DFT results

* α-cristobalite BeF2 (space group P41212), (001) surface, 9.9 Å film: r2SCAN EA 1.92 eV
* cadmium mercury zinc telluride (CdHgZn2Te4) (space group P-4m2): PET-OMAD-S (machine-learned potential) formation energy from the elements -0.32 eV/atom
* intermetallic YScAuAg (space group F-43m), (110) surface, slab thickness = 9.8 Å: HSE06 work function 3.50 eV
* Sb2VO5 (space group P-1): r2SCAN max. atomic spin moment m_s 0.997 μ_B
* α-uranyl oxide (space group P-3m1), (10-10) surface, slab thickness = 13.0 Å: N12-SX (remark: doubtful: the step to a band edge, which was taken from another method's bands, may not hold here) calculated E_g 3.67 eV [measured: UO3 (P-3m1): band gap = 2.26 eV (film, UV-vis spectroscopy)]
* Sr2YSbO6 (space group R-3), (11-20) surface, slab thickness = 8.8 Å: vdW-DF2 (remark: doubtful: it includes the strain energy of another functional's geometry) surface formation energy 1.21 J/m²
* rhodium gallium selenide (RhGaSe3), neutral Ga monovacancy in a sheet, 20-atom simulation cell: HSE06 (remark: doubtful) valence band maximum below the vacuum level 6.02 eV
* intermetallic Mn3Co4Pt (space group P-4m2), Pd at the Co position (site 3 of 3), 1/16 substitution: PBEsol (remark: doubtful: two programs disagree under PBEsol) DOS near E_F (about ±0.4 eV) 1.149 states/eV per atom, DOS spin polarization near E_F -36.14 %, total spin moment m_s of the cell 7.503 μ_B